Compound; Space group; Case; Theory; Remark; Result; experiment
delta-zirconium dihydride; -; -; rSCAN; -; E_f -0.66 eV per atom; ZrH2 (I4/mmm): formation enthalpy -166.1 kJ/mol (298 K, solution calorimetry in HF)
NbTaS2Se2; -; 2D sheet, both in-plane lattice constants changed by +0.8%; PBE; -; work function 4.94 eV; -
LiOsO3; R-3c; +1.5% biaxial strain in the (10-10) plane; PET-MAD-S 1.6 (machine-learned potential); -; "elastic strain energy 3.533 meV atom⁻¹; avg. in-plane stress (+ = tension) 3.869 GPa"; -
B2 cobalt aluminide; Pm-3m, no. 221; at the lattice parameters of CoFe; WC; -; net spin moment 0.00 μB/atom; -
SnMg2SiN4; I-4, no. 82; uniaxial strain ∥ [001]: +1.6%; PBE; without LO-TO splitting; highest Γ-point phonon frequency 747 cm^-1; -
TiHfSi2O8; Pmmm, no. 47; biaxially strained by -4.5% in the (010) plane; GLLB-SC; -; electron effective mass 0.84 mₑ; -
Al3NP2; P3m1, no. 156; -; r2SCAN; -; electron effective mass 0.21 mₑ; -
rock salt hafnium monocarbide; -; uniaxial strain ∥ [001]: +1%; AM05; -; "electronic density of states near the Fermi level (within about 0.2 eV) 0.144 states/eV per atom; elastic strain energy 1.890 meV atom⁻¹; uniaxial stress (tension positive) 4.861 GPa"; -